TaNbTe8 (space group P422) / DFT (r2SCAN) / volume: 30.4 Å³/atom
manganese(II) pyrovanadate (space group C2/m) / DFT (LDA) / volume: 11.5 Å³/atom; vs measured: volume 12.85 Å³/atom (diffraction)
Zr2NbCN2 (space group Imm2) / DFT (r2SCAN) / volume: 11.9 Å³/atom
InScO3 (space group C2/m) / MACE-MPA-0 (machine-learned potential) / volume: 13.0 Å³/atom
PtPdGe2 (space group Pmc21) / PET-OMat-S (machine-learned potential) / volume: 16.7 Å³/atom
InGaAlAs3 (space group Imm2) / DFT-PBEsol / volume: 24.5 Å³/atom
BiAsSb6Se12 (space group Pm) / MACE-MPA-0+D3(BJ) (machine-learned potential) / volume: 26.0 Å³/atom
GaBAl10N12 (space group P1) / DFT-PBE / volume: 10.3 Å³/atom